{"compound": "hexagonal close-packed yttrium", "system": "3 GPa", "experimental value": "Y (hcp, P63/mmc) at ambient pressure: a = 3.67 Å (99.5% pure); Y (hexagonal, P63/mmc) at ambient pressure: density 4.5 g/cm³", "method": "DFT-PBEsol", "unit-cell parameter a [Å]": 3.512, "c [Å]": 5.497, "theoretical density [g/cc]": 5.029, "average nearest-neighbor distance [Å]": 3.415, "minimum first-shell coordination distance d_min of Y [Å]": 3.415, "maximum first-shell Y–neighbour separation r_max [Å]": 3.512}
{"compound": "CdZnS2", "space_group": "P3m1", "method": "DFT-PBEsol", "unit-cell parameter a [Å]": 3.937, "c [Å]": 6.532, "theoretical density [g/cc]": 4.580, "average nearest-neighbor distance [Å]": 2.373}
{"compound": "cubic BAs", "space_group": "F-43m", "system": "at 16 GPa", "experimental value": "BAs (zincblende, F-43m) at ambient pressure: a = 4.77 Å, density 5.22 g/cm³ (300 K)", "method": "DFT-PBEsol", "unit-cell parameter a [Å]": 4.621, "theoretical density [g/cc]": 5.770, "average nearest-neighbor distance [Å]": 2.001, "minimum first-shell coordination distance d_min of As [Å]": 2.001, "maximum first-shell As–neighbour separation r_max [Å]": 2.001, "relative volume change [%]": -8.991}
{"compound": "brucite MgH₂O₂", "system": "under uniaxial strain of +0.5% in the [11-20] direction", "experimental value": "unstrained MgH2O2 (brucite, P-3m1): a = 3.147, c = 4.769 Å (299 K, X-ray diffraction), density 2.36 g/cm³", "method": "PBE+D3(BJ)", "unit-cell parameter a [Å]": 3.154, "c [Å]": 4.581, "theoretical density [g/cc]": 2.446, "average nearest-neighbor distance [Å]": 1.191, "minimum first-shell coordination distance d_min of O [Å]": 0.965, "maximum first-shell O–neighbour separation r_max [Å]": 0.965}
{"compound": "AuLaGe", "space_group": "P6₃mc", "experimental value": "a = 4.462, c = 8.161 Å (diffraction)", "method": "DFT-r2SCAN", "unit-cell parameter a [Å]": 4.490, "c [Å]": 8.216, "theoretical density [g/cc]": 9.457, "average nearest-neighbor distance [Å]": 2.804, "minimum first-shell coordination distance d_min of Au [Å]": 2.607, "maximum first-shell Au–neighbour separation r_max [Å]": 2.607}
{"compound": "hieratite (potassium silicofluoride)", "system": "6 GPa", "experimental value": "K2SiF6 (J1_1 (K2PtCl6 type), Fm-3m) at ambient pressure: a = 8.19 Å (diffraction); K2SiF6 (hieratite, Fm-3m) at ambient pressure: density 2.75 g/cm³", "method": "DFT-PBEsol", "unit-cell parameter a [Å]": 7.626, "theoretical density [g/cc]": 3.299, "average nearest-neighbor distance [Å]": 1.921, "minimum first-shell coordination distance d_min of K [Å]": 2.704, "maximum first-shell K–neighbour separation r_max [Å]": 2.704, "relative volume change [%]": -15.68}
{"compound": "cubic Laves phase Rh₂Sr", "experimental value": "a = 7.706 Å (MgCu2 type, melted in iron crucible under helium), density 8.605 g/cm³ (Cu2Mg type (C15))", "method": "DFT-r2SCAN", "unit-cell parameter a [Å]": 7.690, "theoretical density [g/cc]": 8.571, "average nearest-neighbor distance [Å]": 2.875}
{"compound": "rock-salt ScP", "space_group": "Fm-3m", "system": "at 8 GPa", "experimental value": "ScP (Fm-3m) at ambient pressure: density 3.28 g/cm³ (X-ray); ScP (NaCl type, Fm-3m) at ambient pressure: a = 5.312 Å", "method": "DFT-PBEsol", "unit-cell parameter a [Å]": 5.133, "theoretical density [g/cc]": 3.730, "average nearest-neighbor distance [Å]": 2.566, "minimum first-shell coordination distance d_min of P [Å]": 2.566, "maximum first-shell P–neighbour separation r_max [Å]": 2.566, "relative volume change [%]": -6.540}
{"compound": "cadmium metaarsenate (CdAs₂O₆)", "space_group": "P-31m", "experimental value": "a = 4.827, c = 4.866 Å (293 K, diffraction)", "method": "DFT-PBEsol", "unit-cell parameter a [Å]": 4.880, "c [Å]": 4.889, "theoretical density [g/cc]": 5.900, "average nearest-neighbor distance [Å]": 1.902}
{"compound": "rock salt rubidium fluoride", "experimental value": "a = 5.652 Å (fcc, 298 K), density 3.8665 g/cm³ (NaCl structure)", "method": "DFT-PBEsol", "unit-cell parameter a [Å]": 5.609, "theoretical density [g/cc]": 3.931, "average nearest-neighbor distance [Å]": 2.805, "minimum first-shell coordination distance d_min of F [Å]": 2.805, "maximum first-shell F–neighbour separation r_max [Å]": 2.805}
{"compound": "NiAs-type ScTe", "space_group": "P63/mmc", "system": "+2.4% uniaxial strain along [0001]", "experimental value": "unstrained ScTe (NiAs type, P63/mmc): a = 4.13, c = 6.749 Å; unstrained ScTe (hexagonal, P63/mmc): density 5.65 g/cm³ (298 K)", "method": "DFT-PBEsol", "unit-cell parameter a [Å]": 3.999, "c [Å]": 7.106, "theoretical density [g/cc]": 5.823, "average nearest-neighbor distance [Å]": 2.913, "minimum first-shell coordination distance d_min of Te [Å]": 2.913, "maximum first-shell Te–neighbour separation r_max [Å]": 2.913}
{"compound": "rock-salt ZrC", "space_group": "Fm-3m", "experimental value": "a = 4.69 Å (face-centred cubic), density 6730 kg/m³, or 6.73 g/cm³", "method": "DFT-PBEsol", "unit-cell parameter a [Å]": 4.671, "theoretical density [g/cc]": 6.728, "average nearest-neighbor distance [Å]": 2.336, "average distance from C to its 6 nearest neighbors [Å]": 2.336}